Simulation summary

Ru4Ge3Si [No. 146], +2% (0001) biaxial strain
functional: mBJ
remark: doubtful: the k-points may have missed a band edge, or a crossing of bands
calculated band gap: 0.16 eV

cuprite (dicopper oxide), applied [001]–[110] shear of +6.75%
functional: revPBE
calculated band gap: 0.33 eV
measured: unstrained Cu2O (cuprite, Pn-3m): band gap 2.1 eV

InGaN2 [I-42d]
functional: PBE
calculated band gap: 0.31 eV
measured: In0.5Ga0.5N (alloy, wurtzite, P63mc): band gap 1.75 eV (film, 295 K, optical absorption)

monoclinic sodium hydroxide, +1.6% uniaxial strain parallel to [001]
functional: PW91
calculated band gap: 2.89 eV

SbTe [No. 194]
functional: LDA
calculated band gap: 0.00 eV

β-cesium tin triiodide
functional: HSE06+D3(BJ)
calculated band gap: 0.99 eV

RhPt [No. 187], at 8 gigapascals
functional: LDA
calculated band gap: 0.00 eV

silver monoxide [No. 131]
functional: HSEsol
calculated band gap: 0.00 eV
measured: AgO (P21/c): band gap 1.1 eV (upper end of a quoted experimental range)